Computed values

According to SevenNet-0+D3(BJ) (machine-learned potential), MgZnSi2O6 [R3] has an elastic constant C44 of 62.41 GPa, a Poisson's ratio (Hill average) of 0.269, a longitudinal speed of sound in a polycrystal of 8.153 km/s, a transverse speed of sound in a polycrystal of 4.582 km/s and an elastic Debye temperature of 730.7 K. According to PBEsol+D3(BJ), anti-CdCl2-type caesium oxide [R-3m] (biaxial ε∥ = +2.4%, (0001) plane) has an energy relative to the unstrained cell of 2.762 meV/atom and a mean in-plane stress, positive in tension of 0.626 GPa. According to DFT-PBE, HfZrTi2Si8 [Cm] (at 8 GPa) has a volume of 14.6 Å³/atom. According to DFT-PBE, Li2TiWO6 [R3] (-1.2% uniaxial strain along [0001]) has a volume of 10.3 Å³/atom. At the MACE-MPA-0 (machine-learned potential) level, Sc3YIn2Ga3As9 [P31m] shows a formation energy of -0.53 eV/atom. At the SevenNet-l3i5 (machine-learned potential) level, Hf2NTe [Pmm2] (remark: doubtful: it relaxed to a cell whose proportions differ from the given one's by over 8%) shows a formation energy of -0.79 eV/atom. At the DFT-PBE level, Ag4OS [P-43m] shows a formation energy of -0.09 eV/atom. At the DFT-PBE level, Mn2CoPdSb2 [R3m] shows a net magnetic moment of 1.20 μB/atom. According to B3LYP, t-hafnia (uniaxial [100] strain of +0.8%) has a calculated band gap of 6.59 eV. In experiments on unstrained HfO2 (phase not stated), the band gap is 5.8 eV (approximate). At the r²SCAN+D3(BJ) level, β-bismuth monoiodide [C2/m] shows a lattice constant a of 14.84 Å, a lattice constant b of 4.374 Å, a lattice constant c of 10.62 Å, a density of 6.821 g/cm³, a mean distance to the nearest neighbour of 3.082 Å and a β of the conventional cell of 108.4 °. As measured, it has a = 14.353, b = 4.423, c = 10.476 Å (beta, monoclinic base-centred, single crystal, 296 K, single-crystal X-ray diffraction, on the paper's own axes). At the MACE-MPA-0 (machine-learned potential) level, YBa2Cu3O7 [Pmmm] shows a volume of 13.8 Å³/atom. Experimentally, YBa2Cu3O7 (Pmmm) has a volume of 13.28 Å³/atom (diffraction). At the DFT-r2SCAN level, BaSrHf2O6 [P4/mmm] (+2% uniaxial strain along [010]) shows a mean electron effective mass of 0.49 m_e.